We ran DD-RSH-CAM with spin-orbit coupling on γ-CuI (F4̄3m, #216) and found that its computed energy by which the lowest direct gap exceeds the band gap with the DD-RSH-CAM functional is 0.00 eV.

When HoO(OH) (R3m, #160) is calculated with r²SCAN (remark: 4f levels left out), the computed bandgap is 5.1 eV.

We ran r²SCAN on CaZrCoSi (P4/nmm, #129) and found that its largest site-resolved magnetic moment is 0.94 μ_B, its magnetisation μ0M is 0.00 T, its spin polarization ratio at the Fermi energy (absolute value) is 0.0 % and its min(E_non-FM) − EFM is -21 meV per magnetic atom.

When LiHfI4 (P-1) is calculated with HSE, the computed lowest direct bandgap is 1.22 eV.

When Cs₄GeSi₃ (Cc, #9) is calculated with r²SCAN, the net magnetization is 0.0 μB/atom.

We ran r²SCAN+U+rVV10 on NiMnSc₂O₆ (P2₁/c, #14) and found that its crystallographic density Dx is 5.09 g/cm³ and its energy relative to competing phases is 12 meV per atom.

When TlPbI₃ (Cmcm, #63) is calculated with r²SCAN+rVV10, the net magnetization is 0.0 μB/atom.

We ran DD-RSH-CAM with spin-orbit coupling on Rb₂Se (P6̄2m, #189) and found that its computed bandgap is 3.6 eV.

We ran r²SCAN on Na₂CdO₂ (P2₁2₁2₁, #19) and found that its crystallographic density Dx is 4.47 g/cm³, its energy relative to competing phases is 13 meV per atom and its E_coh per atom is 3.12 eV/atom.

When full-Heusler Co₂ZrGa (double counting: fixed, kelvin: 600) is calculated with PBEsol+DMFT at 600 K with a fixed double counting, paramagnetic, the computed paramagnetic-phase band gap from dynamical mean-field theory is 0.0 eV, the mass enhancement m*/m from DFT+DMFT is 1.9, the γ per formula unit (DMFT) is 27.5 mJ/(mol K²), the maximum persistent local magnetic moment along one axis in the paramagnetic state (DMFT) is 0.4 μ_B and the largest equal-time local moment along one axis in DMFT is 1.46 μ_B.

When KTlCl₄ (I4₁/a, #88) is calculated with HSE, the computed lowest direct bandgap is 3.67 eV.

When NiSeS (P2₁3, #198) is calculated with r²SCAN, the cell volume per atom is 17 Å^3/atom.

We ran r²SCAN on K₂BeO₂ (P2₁/c, #14) and found that its computed lowest direct bandgap is 3.85 eV.

When Al₄CO₄ (I4̄, #82) is calculated with r²SCAN, the formation energy from the elements is -2.4 eV/atom. As measured, Al4CO4 (Cmc21) has a formation enthalpy of -2303 kJ/mol (powder, 298.15 K, vapour pressure measurements).

When CrRe₃B₂ (Pmc2₁, #26) is calculated with r²SCAN, the crystallographic density Dx is 15.94 g/cm³, the energy relative to competing phases is 36 meV per atom, the E_coh per atom is 6.67 eV/atom and the DOS at the Fermi level is 0.53 per eV per atom.

When MgTiS₂Cl₂ (P3̄m1, #164) is calculated with r²SCAN+rVV10, the crystallographic density Dx is 2.77 g/cm³, the energy relative to competing phases is 21 meV per atom and the E_coh per atom is 4.44 eV/atom.